Calculated properties

| Compound | Symmetry | Case | Functional | Remark | Result | measured |
|---|---|---|---|---|---|---|
| trigonal Ga₄Se₃S | P3m1 | - | PBE+D3(BJ) | - | volume 23.8 Å³ per atom | - |
| tetragonal PdCo₂Pt₃Ni₂ | P4mm | - | EAM (force field) | - | bulk modulus 209 GPa | - |
| hexagonal MgS | P6₃mc | biaxial ε∥ = +1%, (0001) plane | B3LYP | - | theoretical smallest direct gap 4.872 eV | - |
| hexagonal HfV₄C₃ | P6₃/mmc | -2% axial strain in the [0001] direction | optB88-vdW | - | density of states within about 0.4 eV of the Fermi level 0.726 states/eV per atom | - |
| trigonal GeSSe | P3m1 | - | LDA (VWN) | - | theoretical band gap 0.00 eV | - |
| cubic ScAlO₃ | Pm3̄m | - | LAK | - | electron effective mass 0.66 electron masses | - |
| Sn3SiO8 | P2/m | - | DFT-PBEsol | - | hole mass (harmonic mean over directions) 1.551 m_e | - |
| tetragonal GeSb₂Te₄ | I4̄m2 | - | PET-MAD-S 1.6 (machine-learned potential) | doubtful: it includes the strain energy of another functional's geometry | formation energy 0.01 eV per atom | GeSb2Te4 (layered tetradymite-like, R-3m): formation enthalpy = -79.14 kJ/mol, or -0.1172 eV/atom (298 K, silver-saturated, extrapolated from 455-505 K, EMF of galvanic cells) |
| monoclinic Nb₂TiVSe₈ | C2/m | - | DFT-PBEsol | - | mean distance from the Se site to its 3 nearest neighbours 2.530 Å | - |
| monoclinic MnZnSSe | Cm | - | MACE-MPA-0 (machine-learned potential) | - | volume 22.9 Å³ per atom | - |
| BSb | - | sheet | DFT-PBEsol | - | ionization energy 4.57 eV | - |
| tetragonal LiSbS₂ | P4/mmm | - | WC | - | formation energy -0.70 eV per atom | - |
| monoclinic AuAg₇InSn | Pm | -0.8% axial strain in the [001] direction | SevenNet-0 (machine-learned potential) | - | energy relative to the unstrained cell 0.213 meV/atom; uniaxial stress, positive in tension -0.443 GPa | - |
| Cd2Zn3SeTe4 | Imm2 | - | Stillinger-Weber (force field) | - | lowest optical phonon at the zone centre (negative if imaginary) 43.81 cm⁻¹ | - |
| NaLaTi2O6 | Pmm2 | at 2.5 GPa | MACE-MPA-0 (machine-learned potential) | - | volume 11.8 Å³ per atom | - |
| BO₂N | - | nanosheet, +0.5% in-plane uniaxial strain perpendicular to the shortest lattice vector | rev-vdW-DF2 | - | lowest optical phonon at the zone centre (negative if imaginary) 195.8 cm⁻¹ | - |
| monoclinic Ti₂MoRu | P2/m | cell parameters taken from Ti₂MoFe | DFT-PBE | - | mean distance to the nearest neighbour 2.577 Å; mean distance from the Ru site to its 14 nearest neighbours 2.839 Å | - |
| tetragonal TiH₂ | - | - | DFT-PBEsol | - | volume 7.0 Å³ per atom | volume = 7.25 Å³/atom (diffraction) |
| monoclinic Zn₂HgS₂Se | Cm | - | DFT-PBE | - | volume 23.4 Å³ per atom | - |
| rhombohedral InAlB₂N₄ | R3m | - | DFT-PBE | - | volume 9.5 Å³ per atom | - |
| orthorhombic AsSI | Pnma | biaxial ε∥ = -1%, (001) plane | PET-OMat-S+D3(BJ) (machine-learned potential) | - | volume 26.3 Å³ per atom | - |
| monoclinic Cd₂SnSiN₄ | Pc | cell parameters taken from Zn₂SnSiN₄ | DFT-PBE | - | hole mass (harmonic mean over directions) 0.670 m_e | - |
| PtPdTe2Se2 | P3m1 | +2% uniaxial strain along [11-20] | DFT-PBEsol | - | volume 21.8 Å³ per atom | - |
| sodalite-type MgO | - | - | PW91 | - | volume 15.2 Å³ per atom | MgO (Fm-3m): volume = 9.28 Å³/atom (77 K, diffraction) |